Experiment gives WP (B31, Pnma) a band gap of 0 eV (a metal, no gap).
Q: What does DFT (PBEsol) give for WP [P63mc]?
A: The calculated band gap is 0.00 eV.

Task: estimate the DFT (PBE) result for the (010) facet of NbMo [Cmmm] (18.4 Å thin film).
Answer: calculated band gap 0.00 eV

In experiments on PtS2 (1T layered, P-3m1), the band gap is 1.03 eV (few layers, film, 3.8 nm, 77 K, STS).
Task: estimate the PBE+D3(BJ) result for a sheet of PtS2 [P-3m1] (2 layers).
Answer: calculated band gap 0.79 eV

In the lab, CaMg2N2 (P-3m1) shows a band gap of 3.2 eV (trigonal P-3m1, powder, 300 K, diffuse reflectance).
Task: estimate the HSE06+D4 result for CaMg2N2 [P-3m1].
Answer: calculated band gap 3.06 eV

As measured, bulk Sr2CuO3 (single-chain cuprate, Immm) has a band gap of 1.5 eV.
Q: What does DFT (PBEsol) give for the (001) surface of Sr2CuO3 [Immm] (12.5 Å film)?
A: The calculated band gap is 0.00 eV.

Q: What does WC give for the (100) surface of CrCS [Pmn21] (7.2 Å film) (remark: doubtful: the cell's symmetry or starting geometry may have kept it from a lower structure)?
A: The calculated band gap is 0.00 eV.

Task: estimate the HSE06@PBE result for the (11-20) facet of ordered Mg0.5Zn0.5Se [P3m1] (8.3 Å thin film).
Answer: calculated band gap 3.19 eV

Task: estimate the HSE06@PBE result for the (11-20) facet of Ga2AlP3 [P3m1] (3.9 Å thin film).
Answer: calculated band gap 2.78 eV

Task: estimate the MS2 result for ScInSi2O7 [C2].
Answer: calculated band gap 4.05 eV

Q: What does DFT (PBE) give for the (100) surface of IrCoGeSi [P21] (18.8 Å film)?
A: The calculated band gap is 0.00 eV.

Q: What does r2SCAN meta-GGA give for ZrVSe4 [Pc]?
A: The calculated band gap is 0.00 eV.

Task: estimate the HSE06 hybrid DFT result for Al3P2As [Imm2].
Answer: calculated band gap 2.17 eV